DFT results

Task: estimate the PET-MAD-S 1.6 (machine-learned potential) result for MgCdS2 (space group No. 156) (remark: without LO-TO splitting).
Answer: ω_max(Γ) 331 cm^-1

Task: estimate the rev-vdW-DF2 result for CTe2 (space group No. 136).
Answer: hole effective mass (harmonic mean over directions) 0.456 mₑ

Task: estimate the hybrid DFT (HSE06) result for Zn2V2Se3S3 (space group Pm).
Answer: calculated E_g 0.0 eV

Q: What does vdW-DF-C09 give for beta-As2Te3 (+1.5% (0001) biaxial strain)?
A: The cell volume per atom is 28 Å³ per atom.
Experiment gives unstrained As2Te3 (C2/m) a volume of 28.47 Å³/atom (diffraction).

Task: estimate the MACE-MPA-0 (machine-learned potential) result for SnGe2O6 (space group P-31m).
Answer: elastic stiffness c44 115.0 GPa, VRH Poisson's ratio 0.258, aggregate compressional wave velocity V_P 7.318 km s⁻¹, v_t (polycrystal) 4.178 km s⁻¹ and Debye temperature derived from elastic moduli 630.7 K

Q: What does DFT-PBEsol give for Mn5Pt3 (space group P4/mmm) (remark: doubtful)?
A: The cell volume per atom is 13 Å³ per atom.

Q: What does HSE06+D3(BJ) give for C16H20S2 (space group No. 2) (under an applied pressure of 1 GPa)?
A: The cell volume per atom is 9 Å³ per atom.

Task: estimate the DFT (LDA) result for Mn3Pt (space group No. 223) (up-up-down magnetic order) (remark: doubtful).
Answer: ΔE vs. the calculation with initially parallel spins -8.069 meV per Mn atom